- MgV₂B₆ [P6/mmm]: PET-MAD-S 1.6 (machine-learned potential) frequency of the lowest Γ-point optical mode (negative values denote imaginary frequencies) 242.3 cm⁻¹
- NbMo₂Si₃C₆ [P3m1]: PBEsol formation energy from the elements 0.18 eV per atom
- NbRu₅Ge₄ [P4/mmm]: HSE06 bulk modulus 256 GPa
- Al₂W₅ [R3̄m]: PBEsol calculated bandgap 0.00 eV
- CuFeS₂ [I4̄], +3% uniaxial strain along [001]: HSE06 magnetic moment per atom 0.00 μ_B/atom
- InPS [C2/m]: HSE06+D3(BJ) (remark: doubtful: it includes the strain energy of another functional's geometry) formation energy from the elements -0.32 eV per atom
- Mg₂Ge₂PSb₃ [C2]: r2SCAN calculated smallest direct gap 0.896 eV
- SrLa₂TiO₆ [R3̄]: PBEsol bulk modulus 104 GPa
- Sr2ReRhO6 [R-3]: PBEsol (remark: doubtful) atomic volume 12.3 Å^3/atom
- CuFeBi [P4/nmm]: PBEsol atomic volume 16.8 Å^3/atom
- Y₃InAlN₅ [R3m]: PBEsol conduction-band effective mass 0.39 m_0
- BaIr [R3̄m]: MACE-MPA-0 (machine-learned potential) formation energy from the elements -0.22 eV per atom
- MnFe₈Co₃Ni₄ [P4mm]: PET-OMat-S (machine-learned potential) single-crystal elastic constant C44 105.6 GPa, ν_VRH 0.282, longitudinal sound velocity v_l (polycrystalline) 5.136 km/s, polycrystalline shear wave velocity 2.829 km/s, Debye temperature from elastic constants 420.0 K
- Nb₃Cu [Pm3̄n], on the lattice of Nb3Au: HSE06 (remark: doubtful: the k-mesh, or the interpolation on it, may be too coarse) VRH shear modulus G 35.41 GPa, modulus of elasticity (Hill average) 97.79 GPa, single-crystal elastic constant C11 177.6 GPa, single-crystal elastic constant C12 116.2 GPa, single-crystal elastic constant C44 38.96 GPa
- SrTa₄O₁₁ [P6₃22], +1% uniaxial strain along [1-100]: r2SCAN cell length a 6.309 Å, cell parameter along the c axis 12.37 Å, density 7.764 g/cm^3, avg. NN distance r_NN 2.009 Å, min. Sr–1NN distance 2.522 Å, maximum first-shell Sr–neighbour separation r_max 2.672 Å [experiment: unstrained SrTa4O11 (P6322): a = 6.254, c = 12.332 Å (295 K, diffraction)]
- Co3Si [Cmcm]: PBEsol+DMFT calculated bandgap 0.00 eV [experiment: Co3Si (phase not stated): band gap = 0 eV (metallic, no gap)]